First-principles data

Formula  Space group  System  Theory  Remark  Result  lab value
C₂₀H₁₆Br₄InS₈Se₈  P-1  2 GPa  r²SCAN+D3(BJ)  -  longest In bond length in the first coordination shell 2.516 Å; relative change in volume ΔV/V_0 -10.96 %  -
SnReS3Se  C2/m  -  SG4  doubtful: it includes the strain energy of another functional's geometry  ΔH_f -0.21 eV per atom  -
WZr₂Te₆  C2/m  -  rev-vdW-DF2  -  density of states within about 0.2 eV of the Fermi energy 0.718 states/eV per atom  -
NbCsRb₂O₄  I-42m  strained +1.5% in shear between [001] and [100]  HSE06  -  calculated E_g^dir 4.980 eV  -
Zn₂SrO₃  Immm  -  PBEsol  -  cell volume per atom 12.3 Å^3/atom  -
PtSnS₄  Imma  -  PBEsol  -  cell volume per atom 21.9 Å^3/atom  -
Hg5ZnS2Te4  P3m1  +2% uniaxial strain along [1-100]  TASK  -  calculated band gap E_g 0.00 eV  -
Cd₆HgZn₃S₂Te₈  P1  -  HSE06  -  ρ_calc 5.753 g/cm3; nearest-neighbor distance averaged over all atoms 2.622 Å; unit cell dimension a 7.698 Å; b-axis lattice constant 7.700 Å; c-axis length 11.77 Å; mean radius of the first coordination shell around the mercury site 2.616 Å  -
PdFr₂F₆  Fm-3m  -  PBEsol  -  incompressibility 17 GPa  -
MoTaTi₂C₃  P-1  biaxially strained by -0.5% in the (010) plane  r2SCAN  -  cell volume per atom 11.7 Å^3/atom  -
Mn7Ni  Pmmm  -  PBEsol  doubtful  unit cell dimension a 2.472 Å; b-axis lattice constant 4.940 Å; c-axis length 6.906 Å; ρ_calc 8.729 g/cm3; nearest-neighbor distance averaged over all atoms 2.449 Å; smallest first-neighbour distance of nickel 2.468 Å  -
Be2Zn2STe3  R3m  +2.25% shear strain between [11-20] and [0001]  PBEsol  -  calculated band gap E_g 0.71 eV  -
TaInFe₂O₆  R3  -  LDA  -  net magnetic moment μ 0.01 μB/atom  -
MgZnO2  Cm  -  PBEsol+D3  -  cell volume per atom 11.8 Å^3/atom  -
CuSbN₂  I-42d  -  r2SCAN  -  incompressibility 140 GPa  -
GaBN₂  P-4m2  -1% [110] uniaxial strain  LDA  -  calculated E_g^dir 3.570 eV  -
Ga₂Hf₄S  C2/m  -  r2SCAN  doubtful  unit cell dimension a 10.86 Å; c-axis length 7.704 Å  -
GaNi₂Y  P6₃/mmc  biaxially strained by -1.5% in the (0001) plane  BEEF-vdW  -  cell volume per atom 16.4 Å^3/atom  -
BiCoRh₂  I4/mmm  -  PBEsol  -  C12 145.7 GPa; C13 159.4 GPa; C33 275.7 GPa; C44 76.18 GPa; highest spin magnetic moment among all atomic sites 1.641 Bohr magnetons; MCA energy (positive for easy-axis anisotropy) 0.170 meV per atom  -
AlIn₃NP₃  Amm2  -  r2SCAN  -  ρ_calc 4.648 g/cm3; nearest-neighbor distance averaged over all atoms 2.333 Å; unit cell dimension a 3.848 Å; b-axis lattice constant 7.963 Å; c-axis length 11.15 Å; ⟨d_NN⟩ (In site, 4-fold coordination) 2.457 Å  -
Ga₃Al₂N₃As₂  C2  under biaxial strain of +3% in the (001) plane, other dimensions fixed  HSE06  -  effective mass of electrons 0.13 m_e  -
S  C2/c  strained +3% in shear between [010] and [001]  HSE06+D3  -  effective mass of electrons 0.53 m_e  -
Ca₁₀SeSTe₈  C222  -  PBEsol  -  cell volume per atom 35.6 Å^3/atom  -
Al₂Mg₂Se₅  P-3m1  -  PET-MAD-S 1.6+D3(BJ) (machine-learned potential)  -  cell volume per atom 22.9 Å^3/atom  -
GdAu2Mg  Fm-3m  on the lattice of GdAu2Li  TASK  -  calculated band gap E_g 0.00 eV  -
C₁₈H₁₂N₂O₂  P-1  -  HISS  -  calculated E_g^dir 2.000 eV; hole effective mass (harmonic mean over directions) 2.996 m_e  C18H12N2O2 (P-1): optical gap 2.1 eV (film, UV-Vis absorption onset)
MoCo2NiSi5  Cm  +1% uniaxial strain along [001]  PBEsol  -  density of states within about 0.2 eV of the Fermi energy 0.182 states/eV per atom; energy relative to the unstrained structure 0.959 meV per atom; axial stress under uniaxial loading (tensile positive) 2.329 GPa  -
Mg4CuGa  I422  -  SCAN  -  density of states within about 0.2 eV of the Fermi energy 0.343 states/eV per atom  -
CoIr₂W  I4/mmm  moments aligned in the same direction  WC  -  net magnetic moment μ 0.34 μB/atom  -
NbZrGe  P4/nmm  -  PBEsol  -  density of states within about 0.2 eV of the Fermi energy 0.412 states/eV per atom  -
CmSi₂  I4₁/amd  -  PBEsol+U  -  density of states within about 0.2 eV of the Fermi energy 0.639 states/eV per atom; spin polarization P close to the Fermi level -35.72 %; highest spin magnetic moment among all atomic sites 6.373 Bohr magnetons  -
CuLiSO₄  I-4  -  vdW-DF  -  frequency of the lowest Γ-point optical mode (negative values denote imaginary frequencies) 84.93 cm⁻¹  -